monoclinic Bi2Mn4O9 in C2/c
functional: HSE
computed band-gap energy: 1.79 eV

orthorhombic BeMnO2 in Pna21
functional: r2SCAN+U
computed band-gap energy: 2.87 eV

monoclinic ordered ScSn0.5Si0.5Se3 in C2/c
functional: r2SCAN+rVV10
computed band-gap energy: 1.12 eV

cubic V3Fe4Ga in Im-3m
functional: r²SCAN
computed band-gap energy: 0.00 eV

orthorhombic TlAuSe in Pmma
functional: optB86b-vdW
computed band-gap energy: 0.00 eV

monoclinic rhenium dinitride in P21/c
functional: GGA-PBEsol
computed band-gap energy: 0.00 eV

hexagonal Nb16CrAl7C8 in P-6m2
functional: GGA-PBEsol
computed band-gap energy: 0.00 eV

CrNb12O9 in I4mm
functional: r2SCANh
computed band-gap energy: 0.00 eV

hexagonal CoGa3O6 in P-6m2
functional: HSE
computed band-gap energy: 2.52 eV

Cs2CoO3 in Cmcm
functional: HSE
computed band-gap energy: 3.06 eV

hexagonal bismuth manganite in P63cm
functional: HSE
computed band-gap energy: 1.67 eV
observed: BiMnO3 (monoclinic distorted perovskite, C2/c): band gap = 0.9 eV (powder, soft X-ray emission and absorption)

monoclinic Pb2ScOsO6 in C2/m
functional: HSE
computed band-gap energy: 1.47 eV

monoclinic B5C2 in P21/c
functional: HSE
computed band-gap energy: 3.67 eV

monazite-type yttrium phosphate
functional: DD-r2SCANH with spin-orbit coupling
computed band-gap energy: 9.37 eV
observed: YPO4 (I41/amd): band gap = 8.1 eV

orthorhombic MgBO2F in Pbca
functional: HSE
computed band-gap energy: 8.81 eV

monoclinic Au5Ge2As3 in Cm
functional: r2SCAN+rVV10
computed band-gap energy: 0.00 eV